## KAuPSe3 (C2/m, monoclinic), uniaxial strain ∥ [100]: +2.4%
HSE06 results
unit-cell parameter a: 12.80 Å
unit cell dimension b: 7.336 Å
c lattice constant: 8.194 Å
crystallographic density Dx: 4.790 g/cm^3
mean nearest-neighbor separation: 2.435 Å
min. Se–1NN distance: 2.134 Å
measured: KAuPSe3 (C2/m): a = 12.289, b = 7.21, c = 8.107 Å (single crystal, 298 K, single-crystal X-ray diffraction, on the paper's own axes)

## NiCo2HfO6 (R3, rhombohedral), under biaxial strain of +0.8% in the (0001) plane
PBEsol results
unit-cell parameter a: 5.018 Å
c lattice constant: 13.15 Å
crystallographic density Dx: 7.834 g/cm^3
mean nearest-neighbor separation: 1.929 Å
min. Co–1NN distance: 1.905 Å
maximum distance from Co to its first-shell neighbors: 1.983 Å